formula	symmetry	theory	remark	heat of formation [eV per atom]	experiment
In4GeBi2Te	I-42m, tetragonal	SG4	-	0.04	-
Sb2Se5	C2/m, monoclinic	rev-vdW-DF2	-	-0.08	-
Al2Au3PdZr2	P3m1, trigonal	SOGGA	-	-0.67	-
AuKSe2O8	P-1, triclinic	DFT-HSE06	doubtful: it includes the strain energy of another functional's geometry	-0.69	-
Fe5GaIn2	P4/mmm	DFT-PBEsol	-	0.16	-
Na2Sc2As2O	I4/mmm	rev-vdW-DF2	-	-1.57	-
Sr4MgZn3Ge4	C2/m	DFT-r2SCAN	-	-0.60	-
C52H46O4	P-1, triclinic	DFT (LDA)	doubtful: it includes the strain energy of another functional's geometry	-0.08	-
AlBaGeF	P4/nmm, tetragonal	SCAN	doubtful: it includes the strain energy of another functional's geometry	-1.90	-
AgBGe4N4	P-43m	BLYP	-	1.17	-
WNbS3Se	R3m, rhombohedral	rev-vdW-DF2	-	-0.98	-
Ru3Mo2W	P-6m2, hexagonal	DFT-PBEsol	-	0.08	-
SnCdAs2	Cm, monoclinic	MS-B86bl	doubtful: it includes the strain energy of another functional's geometry	-0.06	SnCdAs2 (I-42d): formation enthalpy = -60.7 kJ/mol
ZrTe	Fm-3m, cubic	WC	doubtful: it includes the strain energy of another functional's geometry	-0.55	-
fct PtFe	-	MACE-MPA-0 (machine-learned potential)	-	-0.23	formation enthalpy = -45.9 kJ/mol (give or take 0.02)
Co7RhNi2	P3m1	DFT-r2SCAN	-	0.02	-
SnMo2S5Te	P3m1	r2SCAN+D3(BJ)	-	-0.57	-
CuSbS2	R3m, rhombohedral	MACE-MPA-0 (machine-learned potential)	-	-0.03	CuSbS2 (Pnma): formation enthalpy = -126.9 kJ/mol (powder, 298 K, EMF with a Cu+ solid electrolyte)
MgAg2Sn	P4/mmm	LAK	-	0.04	-
Y4SrTe5	R-3m, rhombohedral	DFT-r2SCAN	-	-1.63	-
VGe2	P6222, hexagonal	DFT (LDA)	doubtful: it includes the strain energy of another functional's geometry	-0.21	-
HfAg2SeO6	R3, rhombohedral	DFT-PBEsol	-	-1.30	-
CoHf5	Cmmm, orthorhombic	DFT-PBEsol	-	-0.08	-
BaAs2H8	C2/m, monoclinic	PET-MAD-S 1.6+D3(BJ) (machine-learned potential)	doubtful: it relaxed to a cell whose proportions differ from the given one's by over 8%	0.04	-